Calculated properties

tetragonal GeSi<sub>2</sub>N<sub>4</sub> (I-42d, no. 122) / PBE / volume per atom 10.4 Å³ per atom
27R-SiC (R3m), +2.4% uniaxial strain along [1-100] / CHGNet 0.3.0 (machine-learned potential) / volume per atom 10.6 Å³ per atom [experimental value: unstrained SiC (27-layer polytype, R3m): volume = 10.34 Å³/atom (diffraction)]
orthorhombic Y<sub>2</sub>FeCo<sub>3</sub>B<sub>4</sub> (C222, no. 21), uniaxial strain ε = +3.6% along [001] / PBEsol / volume per atom 11.8 Å³ per atom
hexagonal CsHgBr<sub>3</sub> (P6<sub>3</sub>/mmc, no. 194) / PET-OMat-S (machine-learned potential) / volume per atom 38.4 Å³ per atom [experimental value: CsHgBr3 (P32): volume = 37.04 Å³/atom (296 K, diffraction)]
rocksalt CsF, ε<sub>biax</sub> = +4.5% in the (001) plane / rev-vdW-DF2 / volume per atom 29.7 Å³ per atom [experimental value: unstrained CsF (Fm-3m): volume = 27.11 Å³/atom (diffraction)]
antifluorite K2Se (Fm-3m) / r2SCAN / volume per atom 37.8 Å³ per atom [experimental value: volume = 37.69 Å³/atom (diffraction)]
tetragonal CaCu<sub>2</sub>O<sub>2</sub> (I4<sub>1</sub>/amd, no. 141), P = 20 GPa / PET-MAD-S 1.6+D3(BJ) (machine-learned potential) / volume per atom 10.9 Å³ per atom
B2 NiAl (Pm-3m) / PBE / volume per atom 12.1 Å³ per atom [experimental value: volume = 11.96 Å³/atom (diffraction)]
CdTe, uniaxial strain ε = +1.6% along [001] / Stillinger-Weber (force field) / volume per atom 34.6 Å³ per atom [experimental value: unstrained CdTe (F-43m): volume = 34.01 Å³/atom (diffraction)]
monoclinic LaLuO<sub>3</sub> (C2/m, no. 12), uniaxial strain ε = -1% along [100] / PBEsol / volume per atom 14.4 Å³ per atom
tetragonal In<sub>2</sub>SbP (P-4m2, no. 115) / PBE / volume per atom 31.2 Å³ per atom
monoclinic NbW<sub>3</sub>S<sub>7</sub>Se (Cm, no. 8), uniaxial strain ε = +2% along [100] / GFN1-xTB (tight binding) / volume per atom 17.2 Å³ per atom
orthorhombic ErCoB<sub>4</sub> (Pbam, no. 55) / PBE / volume per atom 9.3 Å³ per atom
cubic BaSnO<sub>3</sub> (Pm-3m, no. 221), input space group Pmmm, No. 47 / rigid-ion Morse (force field) / volume per atom 14.0 Å³ per atom [experimental value: volume = 13.87 Å³/atom (diffraction)]
AuCuSn2 (P-3m1), -3.6% uniaxial strain along [0001] / PET-OMAD-S (machine-learned potential) / volume per atom 20.0 Å³ per atom
tetragonal Ti<sub>2</sub>Ru<sub>4</sub>AgAl<sub>3</sub> (P4mm, no. 99) / PET-OMat-S (machine-learned potential) / volume per atom 14.6 Å³ per atom